DFT results

crystal, space group, system, measured, method, remark, result
L12 ScPd3, Pm-3m, -, volume = 15.63 Å³/atom (diffraction), r²SCAN, -, average volume per atom 15.8 A^3/atom
monoclinic GaAl3N4, Cm, ordered Cm structure with 42% unlike-atom pairs, -, SevenNet-0 (machine-learned potential), -, ΔE relative to the Pm configuration 0.967 meV/atom
hexagonal WMoS2Se2, P-6m2, (0001) plane strained biaxially by -2.4%, -, rev-vdW-DF2, without LO-TO splitting, maximum zone-center phonon frequency (no LO-TO splitting) 429 cm-1
monoclinic Sc2Al3BN6, Cm, -, -, SevenNet-0 (machine-learned potential), -, minimum optical phonon frequency ω_min at the Γ point (imaginary modes negative) -441.3 cm-1
orthorhombic Nb2CrSi6, C222, -, -, revPBE, -, formation enthalpy -0.41 eV atom⁻¹
ScSbSe2Te, -, sheet, -, PBEsol, -, formation enthalpy -0.80 eV atom⁻¹
FeCrGaO4, Imma, -, -, PBE+U, -, maximum site-projected spin moment 3.710 Bohr magnetons
triclinic ScInSnSiO7, P1, -, -, MACE-MPA-0 (machine-learned potential), without LO-TO splitting, maximum zone-center phonon frequency (no LO-TO splitting) 910 cm-1
Ni8As6BiSb, Fmm2, -1.5% uniaxial strain along [001], -, PBE, -, mean density of states in a window of roughly ±0.4 eV centred on E_F 0.600 states/eV per atom; E_strain 1.095 meV/atom; uniaxial normal stress (compression negative) -1.517 GPa
orthorhombic Sn2Si3Ge5, Imm2, under uniaxial strain of -1.5% in the [010] direction, -, GFN1-xTB (tight binding), -, average volume per atom 24.6 A^3/atom
orthorhombic ZrGe2SiO8, Imm2, at a pressure of 4 GPa, -, LDA, -, conduction-band effective mass 0.34 m0
hexagonal WMoS4, P-6m2, at a pressure of 1 GPa, "WMoS4 (alloy, P63/mmc) at ambient pressure: band gap = 1.4 eV (photoluminescence at ambient conditions)", HSE06, -, theoretical VBM–CBM gap 1.24 eV
monoclinic GeSiO4, Cc, (100) plane strained biaxially by +1%, -, PBEsol, -, conduction-band effective mass 0.54 m0
monoclinic IrPtSi2, P2_1/m, -, -, MACE-MPA-0 (machine-learned potential), -, average volume per atom 14.9 A^3/atom
Sb2SeTe2, -, "free-standing 2D crystal, biaxially strained in plane by +1.2%", -, LDA, doubtful, electron affinity χ 4.56 eV
Ni2MnIn, Fm-3m, -, "ordered moment = 3.7 μB (for Mn, 15 K, XMCD)", r²SCAN, -, mean density of states in a window of roughly ±0.2 eV centred on E_F 0.722 states/eV per atom; mean Fermi speed 4.303 10⁵ m/s; spin polarization around the Fermi energy -52.06 %; maximum site-projected spin moment 3.812 Bohr magnetons
hexagonal CoSe (cobalt(II) selenide), P6_3/mmc, "uniaxial strain ∥ [0001]: -3.6%, transverse dimensions constant", -, PBEsol, -, average nearest-neighbour interatomic distance 2.390 Å; minimum first-shell distance around Co 2.390 Å; maximum distance from Co to its first-shell neighbors 2.460 Å
trigonal Ge11C, P3m1, (0001) plane strained biaxially by +0.8%, -, r²SCAN, -, ε_zz (z normal to the (0001) plane) -0.289 %
tetragonal GeScGaSe4, I-4m2, -, -, PET-OMat-S (machine-learned potential), -, average volume per atom 23.3 A^3/atom
rhombohedral Hf3Te4, R-3m, "ε_biax = +1.5% in the (0001) plane, all other strains zero", -, rev-vdW-DF2, -, theoretical VBM–CBM gap 0.00 eV
trigonal SnSi7C8, P3m1, -, -, MACE-MPA-0+D3(BJ) (machine-learned potential), -, compression modulus 214 GPa
YLuSi2O7, C2, -, -, PBEsol, -, theoretical minimum direct band gap 4.830 eV
WMoO6, P4/mmm, -, -, PET-OMat-S (machine-learned potential), -, Hill-averaged shear modulus G_H 127.5 GPa; VRH-averaged elastic modulus E 317.1 GPa; elastic tensor component C11 561.9 GPa; elastic tensor component C12 29.42 GPa; elastic tensor component C13 28.07 GPa; elastic tensor component C33 561.5 GPa
AlSb (aluminum antimonide), -, -, "Poisson's ratio = 0.33 (zincblende), Knoop hardness = 4 GPa, longitudinal speed of sound = 4.85 km/s (298 K), transverse speed of sound = 2.84 km/s, Debye temperature = 292 K (referred to 0 K)", LDA, -, "Voigt-Reuss-Hill Poisson ratio ν_VRH 0.270; theoretical Vickers hardness (H_v, empirical model) 4.610 GPa; polycrystalline P-wave velocity 4.753 km s⁻¹; S-wave velocity of the polycrystalline material 2.669 km s⁻¹; Debye temperature derived from elastic moduli 288.4 K"